{"formula": "chalcopyrite ZnSiP2", "sg": "I-42d", "case": "-1.6% biaxial strain in the (001) plane", "xc": "LDA", "theoretical smallest direct gap [eV]": 1.392, "experimental value": "unstrained ZnSiP2 (I-42d): smallest direct gap 2.96 eV (298 K)"}
{"formula": "LiN3", "sg": "R-3m", "case": "+1.12% shear strain between [0001] and [1-100]", "xc": "HSE06", "theoretical smallest direct gap [eV]": 5.443}
{"formula": "PbTaNO₂", "sg": "Imma, No. 74", "case": "in the BaTaNO₂ lattice", "xc": "HSE06", "theoretical smallest direct gap [eV]": 1.772, "hole mass (harmonic mean over directions) [m_e]": 0.374}
{"formula": "TlCu2InCl6", "sg": "R-3", "case": "-1.5% uniaxial strain along [11-20]", "xc": "GW (G₀W₀@r2SCAN)", "theoretical smallest direct gap [eV]": 2.744}
{"formula": "PbHg₂S₂Se", "sg": "C2, No. 5", "xc": "rev-vdW-DF2", "theoretical smallest direct gap [eV]": 1.314}
{"formula": "scheelite-type yttrium orthovanadate", "sg": "I4₁/a, No. 88", "xc": "r2SCANh", "theoretical smallest direct gap [eV]": 4.152, "experimental value": "YVO4 (zircon, I41/amd): band gap 3.8 eV (single crystal, optical absorption and reflectance)"}
{"formula": "Cd₄SSe₂Te", "sg": "Amm2, No. 38", "case": "at 4 GPa", "xc": "HSE06", "theoretical smallest direct gap [eV]": 1.174}
{"formula": "NaBaCdSb", "sg": "F-43m, No. 216", "xc": "DD-RSH-CAM", "theoretical smallest direct gap [eV]": 0.740}